We ran r2SCAN on chalcopyrite copper gallium disulfide (I-42d) (-1.2% equibiaxial strain in (100)) and found that its atomic volume is 18.4 Å³ per atom. In experiments on unstrained CuGaS2 (I-42d), the volume is 18.72 Å³/atom (diffraction). We ran PBE+SOC on antifluorite dimagnesium plumbide (at 4.5 gigapascals) and found that its atomic volume is 25.2 Å³ per atom. In experiments on Mg2Pb (Fm-3m) at ambient pressure, the volume is 26.38 Å³/atom (293 K, diffraction). When rock salt lanthanum monoarsenide (at 2 gigapascals) is calculated with r2SCAN, the atomic volume is 29.0 Å³ per atom. Experiment gives LaAs (Fm-3m) at ambient pressure a volume of 28.72 Å³/atom (diffraction). We ran PET-OMAD-S (machine-learned potential) on orthorhombic ordered Ga0.2Al0.8P (Imm2) (at 1 gigapascals) and found that its atomic volume is 20.2 Å³ per atom. When B2 AuCd (Pm-3m) is calculated with PBEsol, the atomic volume is 18.3 Å³ per atom. Measurements on AuCd (Pm-3m) find a volume of 18.30 Å³/atom (diffraction). When InAlN2 (R-3m) is calculated with MACE-MPA-0 (machine-learned potential), the atomic volume is 10.7 Å³ per atom. We ran r2SCAN+rVV10 on Ti3Mo3Co7 (R3m) (+1.5% biaxial strain in the (11-20) plane) and found that its atomic volume is 12.6 Å³ per atom. We ran PBE on rhombohedral Bi1 Fe2 La1 O6 (R3) (-1.5% equibiaxial strain in (11-20)) and found that its atomic volume is 12.3 Å³ per atom.